Computed values

HISS gives VRh (Cmmm) (+4.5% biaxial strain in the (100) plane) an average volume per atom of 13.9 Å3/atom. Experiment gives unstrained VRh (P4/mmm) a volume of 13.58 Å³/atom (diffraction).

r²SCAN+SOC predicts that CdCuSb2 (Amm2) has an average volume per atom of 25.2 Å3/atom.

PET-OMat-S (machine-learned potential) gives chalcostibite CuSbS2 (Pnma) (-0.5% uniaxial strain along [001]) an average volume per atom of 21.2 Å3/atom. Experiment gives unstrained CuSbS2 (Pnma) a volume of 20.70 Å³/atom (diffraction).

AM05 predicts that hexagonal N2SeZr2 (P6_3/mmc) (biaxial ε∥ = +1%, (0001) plane) has an average volume per atom of 15.1 Å3/atom.

HISS gives orthorhombic C2NV3 (Immm) (biaxial ε∥ = +1%, (001) plane) an average volume per atom of 8.6 Å3/atom.

PBEsol gives tetragonal CdMgO2 (I-42d) (at 12 GPa) an average volume per atom of 11.6 Å3/atom.

MACE-MPA-0 (machine-learned potential) predicts that monoclinic AgBaSn (C2) has an average volume per atom of 30.7 Å3/atom.

r²SCAN+rVV10 predicts that rhombohedral Al2AsIn3Sb4 (R3m) (at 2 GPa) has an average volume per atom of 30.0 Å3/atom.

r2SCAN gives tetragonal AsCaGeRu2 (I4mm) (biaxial ε∥ = +0.5%, (100) plane) an average volume per atom of 18.1 Å3/atom.

r²SCAN+D3(BJ)-ATM predicts that tetragonal PtY3Zn2 (P4/mmm) has an average volume per atom of 21.8 Å3/atom.

r2SCAN predicts that Hg3ZnS3Te (R3m) has an average volume per atom of 26.4 Å3/atom.

HSE12s gives diyttrium carbide electride (biaxial ε∥ = -0.8%, (0001) plane) an average volume per atom of 22.8 Å3/atom. Experiment gives unstrained Y2C (R-3m) a volume of 22.71 Å³/atom (diffraction).